Simulation summary

Q: What does HSE03 give for CaMgAu2 [P4/mmm]?
A: The volume is 21.0 Å³/atom.

Measurements on PtZn (P4/mmm) find a volume of 14.40 Å³/atom (diffraction).
Q: What does DFT-PBEsol give for PtZn [P4/nmm]?
A: The volume is 14.3 Å³/atom.

When unstrained Ag3In (Pm-3m) is measured, the volume is 17.79 Å³/atom (diffraction).
Q: What does LAK give for alpha′-Ag3In (-0.5% uniaxial strain along [111]) (remark: doubtful: the k-mesh, or the interpolation on it, may be too coarse)?
A: The volume is 20.5 Å³/atom.

Q: What does r2SCAN+rVV10 give for NbPdGe [I4/mmm]?
A: The volume is 15.9 Å³/atom.

Q: What does DFT-HSE06 give for Ba2Cd2P2O [I4/mmm]?
A: The volume is 24.5 Å³/atom.

Task: estimate the DFT-HSE06 result for BaSrHf2O6 [Imm2].
Answer: volume 14.1 Å³/atom

Q: What does DFT-PBEsol give for Pd4CuGaAs [P4/mmm]?
A: The volume is 14.7 Å³/atom.

Task: estimate the DFT-PBEsol result for RuAgO3 [Pmmm].
Answer: volume 11.8 Å³/atom

Q: What does PET-MAD-S 1.6 (machine-learned potential) give for Ba8SbP3 [Amm2]?
A: The volume is 37.2 Å³/atom.

Measurements on unstrained SiO2 (P41212) find a volume of 14.35 Å³/atom (diffraction).
Task: estimate the DFT-PBEsol result for alpha-cristobalite silica [P41212] (-1% biaxial strain in the (110) plane).
Answer: volume 14.5 Å³/atom

Task: estimate the DFT-PBEsol result for FeIrNi [I4mm].
Answer: volume 11.9 Å³/atom

Q: What does PET-OMat-S (machine-learned potential) give for GaAl3N4 [P-4m2]?
A: The volume is 10.9 Å³/atom.

Q: What does DFT-r2SCAN give for PdIn6 [P4/mmm]?
A: The volume is 24.5 Å³/atom.

In experiments on C (P63/mmc), the volume is 5.66 Å³/atom (diffraction).
Task: estimate the DFT-r2SCAN result for hexagonal diamond (carbon).
Answer: volume 5.7 Å³/atom

Q: What does DFT-r2SCAN give for Pr2Zr2O5S2 [I4/mmm]?
A: The volume is 17.5 Å³/atom.

Q: What does DFT (LDA) give for RbNa5P2 [P3m1]?
A: The volume is 25.1 Å³/atom.

Q: What does OFR2 give for PdAuSn [I4mm]?
A: The volume is 17.9 Å³/atom.

Task: estimate the DFT-PBEsol result for double perovskite Ba2ScTaO6.
Answer: volume 13.8 Å³/atom

Measurements on unstrained Sb (R-3m) find a volume of 30.21 Å³/atom (299 K, diffraction).
Task: estimate the SevenNet-l3i5 (machine-learned potential) result for rhombohedral antimony [R-3m] (-1% biaxial strain in the (11-20) plane).
Answer: volume 31.7 Å³/atom

Task: estimate the DFT-PBEsol result for TiZnGa [P-6m2].
Answer: volume 14.8 Å³/atom

Task: estimate the DFT-HSE06 result for Ta3Nb3Ru2 [I4mm].
Answer: volume 16.7 Å³/atom

Q: What does DFT-r2SCAN give for Ti2TaMoNb2C6 [C2] (-0.5% biaxial strain in the (001) plane)?
A: The volume is 10.6 Å³/atom.

Q: What does DFT (LDA) give for Si2CGe [P3m1] (+2.4% biaxial strain in the (0001) plane)?
A: The volume is 15.2 Å³/atom.

Task: estimate the PET-OMat-S (machine-learned potential) result for Al4N3Sb [Pm].
Answer: volume 15.4 Å³/atom